Benchmark for trigonal B2O3

Cohesive energy: calculated: DFT (PBE) 6.74 eV/atom | measured: 6.4718 eV per atom (hexagonal, 0 K)
Density: calculated: DFT (PBE) 2.32 g/cm³ | measured: 2.56 g/cm³ (B2O3-I (hexagonal))
Band gap: calculated: DFT (PBE) 6.28 eV | measured: 9.0 eV (α, hexagonal)
Volume: calculated: DFT (PBE) 9.98 Å³/atom | measured: 9.05 Å³/atom (diffraction)
Formation energy: calculated: DFT (PBE) -2.367 eV/atom | measured: -1273.5 kJ/mol, or -2.6398 eV/atom (formation enthalpy, hexagonal, 298 K); -1272.8 kJ/mol, or -2.6383 eV/atom (formation enthalpy, hexagonal, 298 K); -1272 kJ/mol, or -2.637 eV/atom (formation enthalpy, hexagonal); -302 kcal/mol, or -2.62 eV/atom (formation enthalpy, α, hexagonal, 298 K)